DFT results

GGA-PBEsol run on MnSb₄Se₈ (R3̄m) finished: cell volume per atom = 24.9 A^3/atom
HSE run on BiTe (bismuth monotelluride) (Fm3̄m) finished: cell volume per atom = 33.1 A^3/atom [measured: volume 33.85 Å³/atom (diffraction)]
SevenNet-l3i5 (machine-learned potential) run on Mn2CuPdNi2 (P4/mmm), at 4 GPa finished: cell volume per atom = 12.4 A^3/atom
r²SCAN run on BaSe₃Y₂ (P3̄m1), P3̄m1-ordered finished: cell volume per atom = 27.3 A^3/atom
SevenNet-0 (machine-learned potential) run on RuAlO3 (R-3) finished: cell volume per atom = 9.8 A^3/atom
r2SCAN+rVV10 run on HfSe₈Sn₂Zr (P3m1) finished: cell volume per atom = 25.9 A^3/atom
DFT-LDA run on ordered RhI₂.₅Br₀.₅ (Cm) finished: cell volume per atom = 29.5 A^3/atom
SevenNet-l3i5 (machine-learned potential) run on CrNb₃ (P6₃/mmc) finished: cell volume per atom = 17.1 A^3/atom
r2SCAN+rVV10 run on S₃Sn₂Te₅Ti₂ (P3m1) finished: cell volume per atom = 26.4 A^3/atom
SevenNet-0+D3(BJ) (machine-learned potential) run on CH₈N₄O₄Te (P1̄), biaxially strained by +2% in the (100) plane finished: cell volume per atom = 9.7 A^3/atom
GGA-PBEsol run on F₆TiY (Fm3̄m), biaxially strained by -1% in the (110) plane finished: cell volume per atom = 17.3 A^3/atom
PET-OMAD-S (machine-learned potential) run on Ca2Ga2O5 (Ima2), +1.2% uniaxial strain along [010] finished: cell volume per atom = 12.1 A^3/atom
r2SCAN+D3(BJ) run on IBr3 (P-1), at 1 GPa finished: cell volume per atom = 32.4 A^3/atom
HSE06+D3 run on I₄KSb (C2/m) finished: cell volume per atom = 44.3 A^3/atom
rev-vdW-DF2 run on AsF₄ (P1) finished: cell volume per atom = 14.1 A^3/atom
HSE run on Ni₄S₄Ti (I4̄2m) finished: cell volume per atom = 15.4 A^3/atom